Compound	Symmetry	Functional	Result	experimental value
L12 YPd₃	Pm3̄m, cubic	rev-vdW-DF2	cell parameter a 4.095 Å	a = 4.076 Å (ordered Cu3Au type)
berthierite (FeSb₂S₄)	Pnma, orthorhombic	HSEsol	cell parameter a 11.382 Å; b-axis lattice constant 3.746 Å; unit-cell parameter c 14.143 Å	a = 11.423, b = 3.765, c = 14.174 Å (diffraction, on the paper's own axes)